Formula, Space group, System, Theory, Remark, Result, experiment
GaInPSb, Cm, "V_In^0 center (next to 1 P and 3 Sb), 36-atom cell, from the pure elements", r2SCAN, -, formation enthalpy 2.28 eV, -
Zn2MgF6, P-31m, "(10-10) surface plane, 4.4 Å film", r2SCAN+D4, -, conduction band minimum below the vacuum level 3.00 eV, -
Ba3Pd7In2, C2/m, "(100) surface, 9.4 Å film", r2SCAN+SOC, -, calculated band gap E_g 0.00 eV, -
PtIrBaO6, P312, "(11-20) surface plane, 10.6 Å film", HSE06, -, maximum local spin moment 0.902 μ_B, -
CoIr3Si2, Pmc21, "Co_Ir^0 center (next to 8 Ir and 5 Si), 24-atom cell, from the pure elements", OFR2, doubtful: it includes the strain energy of another functional's geometry, formation enthalpy 0.12 eV, -
Sr2PdIn2, C2/m, "(001) surface, 11.0 Å film", PBEsol, -, surface energy 0.68 J/m^2, -
nickel diselenide (NiSe2), -, "Br_Se center in a sheet, 5.56% Br", HSEsol, -, calculated largest gap near E_F 0.271 eV; calculated gap between the highest occupied and lowest unoccupied levels 0.271 eV; net spin magnetic moment per cell 1 μ_B; maximum local spin moment 0.719 μ_B, -
Al8CuRh2, C2/m, "(0 1 0) surface plane, 13.6 Å film", HISS, -, DOS near E_F (about ±0.2 eV) 0.210 states/eV per atom, -
Al2ZnPtY, I4mm, "(1 0 0) surface plane, 12.2 Å film", r2SCAN, -, calculated band gap E_g 0.00 eV, -
fluorite-type platinum dialuminide, -, "Cu_Al center, 1 in 16", r2SCAN, -, length of lattice vector a 5.893 Å; mean dopant–neighbour distance over the 4 closest atoms 2.583 Å; lattice volume change on a per-atom basis -0.550 %, -
Ga6Se5S, -, "Bi_Se center (site 4 of 5) in a sheet, 1 in 15", r2SCAN, -, length of lattice vector a 3.746 Å; cell length b 19.46 Å; z_max − z_min of the atomic positions 5.347 Å; mean dopant–neighbour distance over the 3 closest atoms 2.744 Å; per-atom area change ΔA/A_0 0.211 %, -
magnesium germanium nitride (MgGeN2), I-42d, "(1 1 0) surface plane, 6.6 Å film", r2SCAN, -, calculated minimum direct band gap 2.287 eV, "MgGeN2 (Pna21): band gap 4.28 eV (film, optical transmittance)"
zinc-blende indium arsenide, -, "B_In center, 3.7% B", r2SCANh, -, calculated largest gap near E_F 0.595 eV; calculated gap between the highest occupied and lowest unoccupied levels 0.595 eV, "undoped InAs (cubic, F-43m): band gap 0.36 eV (300 K)"
In4Ni3, C2/m, -, MACE-MPA-0 (machine-learned potential), without LO-TO splitting, ω_max(Γ) 204 1/cm, -
Rh4VMg3, R-3m, -, PET-OMat-S (machine-learned potential), -, atomic volume 14.7 Å³ per atom, -
GdTaO4, P2/c, "(010) surface, 5.5 Å film", r2SCAN, -, maximum local spin moment 6.750 μ_B, -
Fe2Ge8As3P5, P1, -, r2SCAN, -, formation energy -0.09 eV atom⁻¹, -
Nb2SC MAX phase, -, "(11-20) surface plane, 4.9 Å film", PBEsol, -, surface energy 2.10 J/m^2, -
Heusler AlNi2Hf, -, "(1 1 0) surface plane, 8.5 Å film", r2SCAN, -, DOS near E_F (about ±0.2 eV) 0.536 states/eV per atom, -
In4PN3, P63mc, -, SCAN, doubtful: it includes the strain energy of another functional's geometry, formation energy -0.06 eV atom⁻¹, -
strontium stannate (SrSnO3), R-3c, "Ag_Sr center, 12.5% Ag", HSE06, -, calculated largest gap near E_F 2.820 eV; calculated gap between the highest occupied and lowest unoccupied levels 0.324 eV; net spin magnetic moment per cell 1 μ_B; maximum local spin moment 0.309 μ_B, "undoped SrSnO3 (orthorhombic perovskite, Pnma): band gap 4.27 eV (indirect)"
Al2In3N3As2, Cm, "F_i^0 center, 30-atom cell", r2SCAN+SOC, -, DOS near E_F (about ±0.4 eV) 0.070 states/eV per atom, -
Zr3CoAl3Sn2, P-62m, "(10-10) surface, 6.0 Å film", PBEsol, -, net magnetic moment μ 0.00 μB per atom, -
Zr4SeS3, I4mm, -, r2SCAN, -, formation energy -1.59 eV atom⁻¹, -